At the PBEsol level, Cu₂ThSi₂(100) in P4/nmm, No. 129 (8.2 Å film) shows a computed bandgap of 0.00 eV.

At the HSE06@PBE level, CdMgSe₂(112̄0) in P3m1, No. 156 (4.3 Å film) shows a computed bandgap of 3.41 eV.

According to HSE06@PBE, Si₅GeN₈ in I4̄, No. 82 has a computed bandgap of 5.16 eV.

At the PBE0@PBE level, zinc blende gallium mononitride(110) in F4̄3m, No. 216 (6.4 Å film) shows a computed bandgap of 3.51 eV. In experiments on bulk GaN (cubic, F-43m), the band gap is 3.3 eV.

According to HSE06, a two-dimensional structure of TiHf₂S₆ in C2/m, No. 12 (2 layers) has a computed bandgap of 1.40 eV.

According to r2SCANh, WCrLa₄O₁₂ in Amm2, No. 38 has a computed bandgap of 3.39 eV.

According to PBE, Al₄P₃As(010) in Cm, No. 8 (3.9 Å film) has a computed bandgap of 2.19 eV.

At the optB88-vdW level, W2Nb2SeS3Te4 in P3m1 shows a computed bandgap of 0.00 eV.

At the HSE06@PBE level, a two-dimensional structure of WSeTe in P3̄m1, No. 164 (3 layers) shows a computed bandgap of 1.09 eV.

According to HSE06, Al₂PAs(112̄0) in R3m, No. 160 (5.9 Å film) has a computed bandgap of 0.94 eV.

According to PBE, Al₃Sc₂YN₆ in P2/m, No. 10 has a computed bandgap of 0.78 eV.

At the vdW-DF2 level, nickel monosilicide(010) in Pmmn, No. 59 (8.1 Å film) shows a computed bandgap of 0.00 eV. In the lab, bulk NiSi (Pnma) shows a band gap of 0 eV (a metal, no gap).

At the PBEsol level, Nb₂TaC₃ in R32, No. 155 shows a computed bandgap of 0.00 eV.

According to HSE06@PBE, a two-dimensional structure of Ge₂SSe in P2₁/m, No. 11 (4 layers) has a computed bandgap of 1.65 eV. When bulk Ge2SSe (alloy, Pnma) is measured, the band gap is 1.28 eV (optical absorption).

According to LDA, Sn₃MgO₄ in Pmm2, No. 25 has a computed bandgap of 0.40 eV.

According to HSE06@PBE, 4H-carborundum(101̄0) (5.3 Å film, hydrogen-capped) has a computed bandgap of 4.21 eV. Measurements on bulk SiC (4H polytype, P63mc) find a band gap of 3.26 eV.

According to PBE, tin monocarbide(112̄0) in P3m1, No. 156 (7.2 Å film) has a computed bandgap of 0.00 eV.

At the LDA level, ZnSiSb₂ in P3m1, No. 156 shows a computed bandgap of 0.00 eV.

At the LDA level, InSc₂N₃ in C2/m, No. 12 shows a computed bandgap of 0.70 eV.

At the HSE06@PBE level, the (110) surface of GeSiO4 in C2221 (5.1 Å film) shows a computed bandgap of 6.10 eV.

At the r²SCAN level, a film, in (110) orientation, of aluminium arsenide (about 12 Å thick, with Sb for the outermost As) shows a computed bandgap of 0.77 eV.

At the HSE06 level, PtSn₂SSe₅ in Cm, No. 8 shows a computed bandgap of 1.61 eV.

At the WC level, CuNi₂Ir in Pmmm, No. 47 shows a computed bandgap of 0.00 eV.

At the PBEsol level, Fe₂BaOS₂(100) in Pmmn, No. 59 (7.7 Å film) shows a computed bandgap of 0.00 eV.